Calculated properties

- Al3As2In3P4 [P3m1, no. 156], Si atom occupying a P lattice site (site 4 of 4), 1 in 12: PBEsol ΔE_sub 1.87 eV
- As2Ga3InP2 [P-4m2, no. 115], neutral H in an interstitial position, 32-atom cell: HSE06 theoretical largest gap near EF 1.173 eV, theoretical occupied-unoccupied gap 0.000 eV
- AuCu2Hf3Zn3 [P-62m, no. 189], (10-10) facet, 12.0 Å film: BEEF-vdW D(E) averaged from about 0.2 eV below to about 0.2 eV above EF 0.921 states/eV per atom
- Cd2MgSSe2 [Imm2, no. 44], As atom occupying a Se lattice site, 1 in 10: r²SCAN net magnetic moment of the simulation cell (spin only) 1 μB, largest local spin magnetic moment μ_spin 0.358 μB
- As2Fe3PTi3 [P-6, no. 174]: rSCAN (remark: doubtful: it includes the strain energy of another functional's geometry) formation energy -0.72 eV atom⁻¹
- AsClSr2 [R-3m, no. 166], (10-10) facet, 7.7 Å film: HISS work function Φ 3.11 eV
- AsBiHg [P3m1, no. 156], (11-20) facet, 10.2 Å film: HISS+SOC (remark: doubtful: this k-mesh is coarse for a metal) ionization potential 4.58 eV
- ordered InSe0.5S0.5, neutral Se vacancy defect in a sheet, 32-atom cell: r²SCAN (remark: doubtful) electron affinity (EA) 4.52 eV
- tetradymite-type Bi2SeTe2 [R-3m, no. 166]: DD-RSH-CAM+SOC theoretical largest gap near EF 0.418 eV, theoretical occupied-unoccupied gap 0.418 eV [experiment: band gap 0.29 eV (maximum of Bi2Te3-Bi2Se3 solid solutions, near this composition)]
- tetragonal O3SrTi, Br atom occupying an O lattice site (6-fold site), 1 in 24: r2SCAN+D3(BJ) (remark: doubtful: it includes the strain energy of another functional's geometry) ΔE_sub 5.41 eV
- Au4PdY [R3m, no. 160], Pt atom occupying a Pd lattice site, 12.5% Pt: PBEsol D(E) averaged from about 0.4 eV below to about 0.4 eV above EF 0.411 states/eV per atom
- Pt4In [I4/m], (100) surface, 12.5 Å film: PET-OMAD-S (machine-learned potential) surface formation energy 1.65 J/m^2
- La3Pd5Si [C2/m, no. 12], Cu atom occupying a Pd lattice site (12-fold site), 1 in 20: optB88-vdW (remark: doubtful: it includes the strain energy of another functional's geometry) ΔE_sub 1.10 eV
- BaGa4 [I4/mmm, no. 139], (100) facet, 13.6 Å film: HSEsol theoretical bandgap 0.00 eV
- AgAlS2 [P3m1, no. 156], Se atom occupying a S lattice site (4-fold site), 5.56% Se: r²SCAN theoretical largest gap near EF 2.225 eV, theoretical occupied-unoccupied gap 2.225 eV [experiment: undoped AgAlS2 (I-42d): band gap 3.13 eV (single crystal, room-temperature gap)]
- Ag3AsS4 [Pmn2_1, no. 31], Se atom occupying a S lattice site (site 1 of 3), 1 in 16: PBEsol (remark: doubtful) theoretical largest gap near EF 0.798 eV
- B2 InPd, Al atom occupying a Pd lattice site, 1 in 16: r²SCAN (remark: doubtful) ΔE_sub 1.90 eV
- Co5FeGa6 [C2/m, no. 12], Cd atom occupying a Ga lattice site (next to 6 Co and 2 Fe), 1 in 12: PET-MAD-S 1.6 (machine-learned potential) ΔE_sub 1.78 eV
- CNRuV3 [C2, no. 5]: r²SCAN lattice parameter a 5.751 Å, length of lattice vector b 7.751 Å, lattice parameter c 4.102 Å, D_calc 7.256 g/cm³, ⟨dNN⟩ 1.999 Å, mean interatomic distance between vanadium and its 3 nearest neighbouring atoms 2.014 Å
- Ca2CoPt3Si4 [P-4m2, no. 115], neutral Si vacancy defect (site 1 of 3), 30-atom cell: r²SCAN mean radial displacement of the defect's first coordination shell (positive outward) 0.007 Å, maximum change in position of a host atom 0.061 Å
- Cs2TaOCl5 [I4mm], neutral Cs vacancy, 36-atom cell: HSE06 theoretical largest gap near EF 3.857 eV, net magnetic moment of the simulation cell (spin only) 1 μB, largest local spin magnetic moment μ_spin 0.197 μB
- Sr4Ca4MgAg3 [P1]: PBEsol (remark: doubtful: the cell and its end members may not have kept one structure) mixing energy relative to SrCaAg and SrCaMg in the C2/m structure 8.670 meV atom⁻¹
- Au3CuPd2 [C2/m, no. 12], neutral antisite Au on the Cu sublattice, 36-atom cell: PBEsol D(E) averaged from about 0.4 eV below to about 0.4 eV above EF 0.459 states/eV per atom
- FeO6Ta2 [C2/m, no. 12]: HSE06 theoretical bandgap 3.42 eV